DFT results

Ga8Te3Se3S2 [Cm, monoclinic] | PBE+D3(BJ) | volume per atom: 26.1 Å^3/atom
In2PI [P-6m2] | rev-vdW-DF2 | volume per atom: 38.1 Å^3/atom
wurtzite ZnO, -1% [1-100] uniaxial strain | PW91 | volume per atom: 12.1 Å^3/atom [measured: unstrained ZnO (P63mc): volume 11.90 Å³/atom (293 K, diffraction)]
ZrTiO4 [I-4m2, tetragonal], biaxial ε∥ = -1%, (001) plane | rigid-ion Morse (force field) | volume per atom: 12.8 Å^3/atom
δ-TiN, biaxial ε∥ = -2%, (110) plane | PBEsol | volume per atom: 9.0 Å^3/atom [measured: unstrained TiN (Fm-3m): volume 9.49 Å³/atom (diffraction)]
LiAlTe2 [Amm2, orthorhombic] | PBE+D3 | volume per atom: 26.2 Å^3/atom
CuZn3O4 [Cm] | r²SCAN | volume per atom: 11.8 Å^3/atom
CuSbTe2 [R3m, rhombohedral] | PET-MAD-S 1.6 (machine-learned potential) | volume per atom: 31.9 Å^3/atom
α-W2C [P-3m1, trigonal], biaxial ε∥ = -0.8%, (0001) plane | MACE-MPA-0 (machine-learned potential) | volume per atom: 12.5 Å^3/atom
Al4C2Ge [R3m, rhombohedral], at p = 3 GPa | PET-OMAD-S (machine-learned potential) | volume per atom: 13.8 Å^3/atom
TaSi3Ge4 [P-4m2, tetragonal] | MACE-MPA-0 (machine-learned potential) | volume per atom: 22.3 Å^3/atom
AlLuO3 [P3m1] | PBE | volume per atom: 12.5 Å^3/atom
CoPd [R-3m, rhombohedral], biaxial ε∥ = -0.75%, (10-10) plane | EAM (force field) | volume per atom: 13.1 Å^3/atom
fcc Sb [Fm-3m] | LDA | volume per atom: 25.5 Å^3/atom [measured: volume 24.49 Å³/atom (diffraction)]
β-Ti | MEAM (force field) | volume per atom: 17.6 Å^3/atom [measured: volume 17.68 Å³/atom (298 K, diffraction)]
PbMoO5 [Amm2, orthorhombic] | PBEsol | volume per atom: 15.1 Å^3/atom
CO2 [P6_222, hexagonal], at p = 9 GPa | LDA | volume per atom: 7.6 Å^3/atom [measured: CO2 (Pa-3) at ambient pressure: volume 14.82 Å³/atom (150 K, diffraction)]
AuSb4 [C2/c, monoclinic] | PET-OMAD-S (machine-learned potential) | volume per atom: 26.4 Å^3/atom
BaCo2Bi2O [P4/mmm, tetragonal] | PBE | volume per atom: 22.7 Å^3/atom
Heusler TmAu2In | PET-OMat-S (machine-learned potential) | volume per atom: 20.7 Å^3/atom [measured: volume 20.14 Å³/atom (diffraction)]
RuCo [C2/m, monoclinic] | PBE | volume per atom: 12.3 Å^3/atom
Cu2CdSnO4 [P-3m1, trigonal], biaxial ε∥ = +1.2%, (0001) plane | PET-OMat-S (machine-learned potential) | volume per atom: 15.3 Å^3/atom
Bi3SbTe6 [R3m, rhombohedral], biaxial ε∥ = +0.5%, (001) plane | PBE+D3(BJ) | volume per atom: 33.2 Å^3/atom
CoCu [R-3m], -0.75% uniaxial strain along [11-20] | MEAM (force field) | volume per atom: 11.6 Å^3/atom
InPN2 [P3m1, trigonal] | PBEsol | volume per atom: 14.3 Å^3/atom
zinc-blende InSb [F-43m] | optB88-vdW | volume per atom: 36.2 Å^3/atom [measured: volume 33.85 Å³/atom (diffraction)]
HgZnSe2 [P3m1, trigonal], biaxial ε∥ = -1.6%, (10-10) plane | MACE-MPA-0 (machine-learned potential) | volume per atom: 26.7 Å^3/atom
ZnCu2 [I4/mmm, tetragonal] | PBE | volume per atom: 12.7 Å^3/atom
anti-Ruddlesden-Popper Sr4Sb2O | MACE-MPA-0 (machine-learned potential) | volume per atom: 31.0 Å^3/atom
Sr2AlTaO6 [P4/mmm, tetragonal], biaxial ε∥ = +1%, (001) plane | r²SCAN | volume per atom: 12.2 Å^3/atom
Mg2InGa3O8 [R-3m, rhombohedral], biaxial ε∥ = +0.8%, (0001) plane | PBEsol | volume per atom: 11.2 Å^3/atom
HgZn3S3Se [P3m1], +1% uniaxial strain along [1-100] | MACE-MPA-0 (machine-learned potential) | volume per atom: 22.8 Å^3/atom